First-principles data

We ran vdW-DF3-opt1 on the (110) surface of Ag2In3Bi (space group Fmm2) (9.9 Å film) (remark: doubtful: it includes the strain energy of another functional's geometry) and found that its surface energy is 0.65 J/m². We ran r²SCAN+rVV10 on Te incorporated on the Se sublattice (site 2 of 2) in hexagonal ZrSe2 (space group P63mc, #186) (substituted fraction x = 1/16) and found that its calculated widest gap near the Fermi level is 0.529 eV and its calculated gap between filled and empty levels is 0.529 eV. When undoped ZrSe2 (P-3m1) is measured, the band gap is 1.18 eV. When Ir incorporated on the Si sublattice in hexagonal Bi2Si3O9 (space group P63/m, #176) (substituted fraction x = 1/6) is calculated with DFT-HSE06, the calculated widest gap near the Fermi level is 2.390 eV, the calculated gap between filled and empty levels is 2.390 eV, the net spin moment of the cell is 1 μB and the largest spin moment on one atom is 0.462 μB. When orthorhombic Ca2Cs2H2Cl3F (space group Fmmm, #69) is calculated with MS0, the mean electron mass is 0.66 electron masses. We ran DFT-PBEsol on orthorhombic Ga2CaSr(010) (space group Amm2, #38) (film thickness 4.1 Å) and found that its mean distance to the nearest neighbour is 2.800 Å, its distance between the film's outermost nuclei is 2.905 Å and its shortest distance between two atoms is 2.546 Å. When monoclinic In2Rb2As2O(010) (space group C2/m, #12) (film thickness 10.7 Å) is calculated with DFT-r2SCAN, the ionization potential is 4.09 eV. We ran DFT (LDA) on the neutral N interstitial in hexagonal Ag2Mg3Sr (space group P6/mmm, #191) (36 atoms/cell) and found that its density of states within about 0.4 eV of the Fermi level is 0.465 states/eV per atom. When Ca incorporated on the Sn sublattice in A15 SnNb3 (space group Pm-3n, #223) (substituted fraction x = 1/8) is calculated with DFT-HSE06, the substitution energy is 4.10 eV.